First-principles data

Calculations on AgYbGe (P-62m, hexagonal) with B3LYP yield an Yb spin magnetic moment ms of 0.00 Bohr magnetons. Experimentally, it has an ordered moment of 1.62 μB (for Yb, neutron diffraction).
With r²SCAN0, we obtain for YbNaS₂ (R-3m, rhombohedral) an Yb spin magnetic moment ms of 0.99 Bohr magnetons.
Calculations on orthoferrite YbFeO3 (Pnma) with r²SCAN+U yield an Yb spin magnetic moment ms of 0.93 Bohr magnetons and a Fe spin magnetic moment ms of 3.94 Bohr magnetons.
Calculations on monoclinic double perovskite NbYbSr₂O₆ with RPBE yield an Yb spin magnetic moment ms of 0.82 Bohr magnetons.
Calculations on Ba2YbTaO6 (Fm-3m) with HSEsol yield an Yb spin magnetic moment ms of 0.98 Bohr magnetons.
With r²SCAN+D3, we obtain for VYbO₄ (I4₁/amd, tetragonal) an Yb spin magnetic moment ms of 0.96 Bohr magnetons.
Calculations on rock-salt YbAs with revPBE+D3 yield an Yb spin magnetic moment ms of 0.00 Bohr magnetons. Experimentally, it has an ordered moment of 0.82 μB (for Yb).
With r²SCAN+rVV10, we obtain for Fe₂YbO₄ (R-3m, rhombohedral) an Yb spin magnetic moment ms of 0.74 Bohr magnetons, a Fe spin magnetic moment ms of 3.57 Bohr magnetons and an O spin magnetic moment ms of 0.16 Bohr magnetons.
Calculations on KYbW2O8 (C2/c) with MS2 yield an Yb spin magnetic moment ms of 0.95 Bohr magnetons.
Calculations on KYbSiS4 (P21) with vdW-DF2 yield an Yb spin magnetic moment ms of 0.54 Bohr magnetons.
Calculations on xenotime YbPO₄ with vdW-DF3-opt2 yield an Yb spin magnetic moment ms of 0.81 Bohr magnetons.
With BLYP, we obtain for YbNaP₂S₆ (P-1, triclinic) an Yb spin magnetic moment ms of 0.49 Bohr magnetons.